Computed values

Compound & Symmetry & measured & Method & Remark & Result \\
\hline
monoclinic RuScFeO₅ & P2₁/c & - & r2SCAN+U & - & crystal density 5.27 g/cm^3; energy above the convex hull of competing phases 63 meV atom⁻¹ \\
monoclinic Sc₃O₅ & C2/m & - & DFT-r2SCAN & - & E_form -3.50 eV atom⁻¹ \\
orthorhombic SnFeN₂ & Pna2₁ & - & DFT-r2SCAN & - & maximum local moment m_max 3.14 μB; magnetic polarization J 0.00 T; abs(P(EF)) 0.00 %; E(lowest non-FM order) − E(FM) -127 meV per magnetic atom \\
monoclinic Ta₂Zn₃O₈ & C2/c & volume = 12.26 Å³/atom (diffraction) & DFT-r2SCAN & - & V/N 12.2 Å^3/atom \\
monoclinic Ru₂MgSe₅ & C2/m & - & r2SCAN+rVV10 & - & magnetic moment 0.00 μ_B/atom \\
Mg4Co8Si16O39(OCN)F9 & P1 & - & r2SCAN+U+rVV10 & the magnetic order is undecided & maximum local moment m_max 2.64 μB; magnetic polarization J 0.25 T; E(lowest non-FM order) − E(FM) 0.0 meV per magnetic atom \\
monoclinic Al₂PdBaO₅ & C2 & - & DFT-r2SCAN & - & crystal density 4.78 g/cm^3; energy above the convex hull of competing phases 86 meV atom⁻¹; cohesion energy 5.69 eV atom⁻¹ \\
Sc2S3 & C2/c & Sc2S3 (Fddd): formation enthalpy = -1171.5 kJ/mol (298 K) & r2SCAN+rVV10 & - & E_form -2.19 eV atom⁻¹ \\
monoclinic FeO & C2/c & FeO (Fm-3m): formation enthalpy = -272 kJ/mol (powder, tabulated thermochemical value) & r2SCAN+U & - & E_form -1.35 eV atom⁻¹ \\
orthorhombic Tc₄Re₅Ge & Amm2 & - & DFT-r2SCAN & - & magnetic moment 0.00 μ_B/atom \\
Ba2Nd2Cu2Ti2O11 & P4/mmm & - & DFT-r2SCAN & - & current spin polarization along the optimal direction 0.00 %; max. AM spin splitting 0.00 eV; mean altermagnetic band splitting 0.000 eV \\
orthorhombic Al₂GaLiAs₂Se₂ & Pmc2₁ & - & AMSET (on r2SCAN's bands) & - & electron mobility μn in the solar cell 161.5 cm² V⁻¹ s⁻¹; μh in the photovoltaic cell 146.0 cm² V⁻¹ s⁻¹ \\
tetragonal GaIr₂OsMn₄ & I4/mmm & - & DFT-r2SCAN & - & maximum local moment m_max 3.52 μB; magnetic polarization J 0.00 T; abs(P(EF)) 0.00 %; E(lowest non-FM order) − E(FM) -166 meV per magnetic atom \\
MgMn6O12 & Cc & - & PBEsol+DMFT at 600 K, paramagnetic & - & largest unscreened (instantaneous) local moment along one axis within DMFT 3.95 μB; largest dynamically screened local magnetic moment along a single axis in the paramagnetic phase (DMFT) 3.86 μB; DMFT band gap in the paramagnetic phase 1.7 eV \\
orthorhombic Ir₂CoNiO₆ & Pmn2₁ & - & r2SCAN+U & - & crystal density 9.26 g/cm^3; energy above the convex hull of competing phases 74 meV atom⁻¹; electronic DOS g(EF) 0.28 per eV per atom \\
orthorhombic InY₃BaSi₂ & Pmmn & - & DFT-r2SCAN & - & crystal density 4.78 g/cm^3; energy above the convex hull of competing phases 46 meV atom⁻¹; cohesion energy 4.43 eV atom⁻¹; electronic DOS g(EF) 0.44 per eV per atom \\